DFT results

At the r²SCAN level, In17Mo4S32 [Cmm2] shows a formation energy per atom of -0.78 eV per atom.
At the r2SCAN+U level, monoclinic Li5V3O8 [No. 15] shows a formation energy per atom of -2.46 eV per atom.
According to r2SCAN+rVV10, monoclinic NaPbBiTe3 [No. 8] has a formation energy per atom of -0.57 eV per atom.
According to PBE, KLi3Bi [P-3m1] has a formation energy per atom of -0.37 eV per atom.
At the r2SCAN+rVV10 level, triclinic Se4SCl2 [No. 1] shows a formation energy per atom of -0.14 eV per atom.
At the r²SCAN level, tetragonal K2PbMnSe4 [No. 121] shows a formation energy per atom of -0.93 eV per atom.
At the r²SCAN level, cubic TiCoGe [No. 216] shows a formation energy per atom of -0.45 eV per atom.
At the r²SCAN level, monoclinic LuNi2Sn2 [No. 11] shows a formation energy per atom of -0.41 eV per atom.
According to r²SCAN, NaIrPb [P4/nmm] has a formation energy per atom of -0.05 eV per atom.
According to r²SCAN, quadruple perovskite Cu3CdMn4O12 has a formation energy per atom of -1.56 eV per atom.
According to r²SCAN, GdNiGa [P-62m] has a formation energy per atom of -0.58 eV per atom.
At the HSEsol level, trigonal cesium hexafluorotitanate (Cs2TiF6) [No. 164] shows a formation energy per atom of -3.45 eV per atom.
According to r2SCAN+rVV10, LiSiO [P-3m1] has a formation energy per atom of -1.67 eV per atom.
According to r2SCAN+rVV10, tetragonal thorium nitride iodide (ThNI) [No. 129] has a formation energy per atom of -2.06 eV per atom.
At the HSE06 level, cubic magnesium nitride (Mg3N2) [No. 224] shows a formation energy per atom of -0.35 eV per atom. When Mg3N2 (cubic, Ia-3) is measured, the formation enthalpy is -461 kJ/mol.
According to PBE, tetragonal BaRhPt [No. 91] has a formation energy per atom of -0.49 eV per atom.
At the PBEsol level, cubic Ti6PtGe [No. 200] shows a formation energy per atom of -0.58 eV per atom.
At the r²SCAN level, C14 Laves phase ScTc2 [P63/mmc] shows a formation energy per atom of -0.33 eV per atom.
At the PBE level, trigonal LuSc2Ir2Ga3 [No. 156] shows a formation energy per atom of -0.77 eV per atom.
At the HSE06 level, orthorhombic K3P11 [No. 60] shows a formation energy per atom of -0.37 eV per atom.
According to PBE, orthorhombic lanthanum diantimonide (LaSb2) [No. 64] has a formation energy per atom of -0.88 eV per atom. When it is measured, the formation enthalpy is -276 kJ/mol (300 K, direct-reaction isoperibol calorimetry).
According to r²SCAN, tetragonal BeIn2Te4 [No. 82] has a formation energy per atom of -0.46 eV per atom.
At the r²SCAN level, tetragonal LuNi2B2 [No. 139] (no spin) shows a formation energy per atom of -0.55 eV per atom.
According to r²SCAN, tetragonal KCuZn2S3 [No. 131] has a formation energy per atom of -0.85 eV per atom.
According to PBE, rhombohedral Hg3TeCl4 [No. 146] has a formation energy per atom of -0.57 eV per atom.
According to r2SCAN+U, monoclinic iron(II) fluoride (FeF2) [No. 12] has a formation energy per atom of -2.50 eV per atom. In the lab, FeF2 (P42/mnm) shows a formation enthalpy of -711.3 kJ/mol (298 K).
According to r²SCAN, rhombohedral ferrous hydroxychloride (Fe2(OH)3Cl) [No. 148] has a formation energy per atom of -1.16 eV per atom.
At the PBEsol level, tetragonal SrNiRuB2 [No. 129] shows a formation energy per atom of -0.21 eV per atom.
At the r²SCAN level, trigonal RbAg3Cd(CN)6 [No. 149] shows a formation energy per atom of 0.21 eV per atom.
At the r2SCAN+rVV10 level, hexagonal BaHgOSe [No. 186] shows a formation energy per atom of -1.60 eV per atom.
At the r²SCAN level, rhombohedral Na6Pb3P4S16 [No. 160] shows a formation energy per atom of -0.84 eV per atom.
At the PBEsol level, monoclinic Li2SiS3 [No. 9] shows a formation energy per atom of -1.07 eV per atom.